First-principles data

orthorhombic HfRuGe (space group #62) was studied in HSE06, where its calculated bandgap equals 0.00 eV.
rhombohedral Zn2SSe (space group #160) (at 4.5 GPa) was studied in HSE06@PBE, where its calculated bandgap equals 2.77 eV.
Within rVV10, trigonal Hg2ZnTe3 (space group #164) is found to have a calculated bandgap of 0.00 eV.
Within HSE06, BaFeSbO6 (space group P312) (on the lattice of BaRuSbO6) is found to have a calculated bandgap of 2.11 eV.
Ba2PtCu (space group R3m) (-0.75% biaxial strain in the (0001) plane) was studied in optB88-vdW, where its calculated bandgap equals 0.00 eV.
Within HSE06, orthorhombic TaRuCoNi (space group #47) is found to have a calculated bandgap of 0.00 eV.
Within MS1, trigonal Zr4Si2CN (space group #164) is found to have a calculated bandgap of 0.00 eV.
Within HSE06, orthorhombic UCo2Ni2In (space group #20) is found to have a calculated bandgap of 0.00 eV.
Within r2SCAN, zinc-blende BAs is found to have a calculated bandgap of 1.38 eV. Measurements on it find a band gap of 1.83 eV (zincblende, single crystal, UV-Vis transmission).
orthorhombic Sn3PbO8 (space group #71) was studied in SCAN+rVV10, where its calculated bandgap equals 0.70 eV.
Within HSE06, rhombohedral AgInSeS (space group #160) is found to have a calculated bandgap of 0.61 eV.
Within r2SCAN, rhombohedral Zr2GaB (space group #166) (+1% biaxial strain in the (11-20) plane, other dimensions held) is found to have a calculated bandgap of 0.00 eV.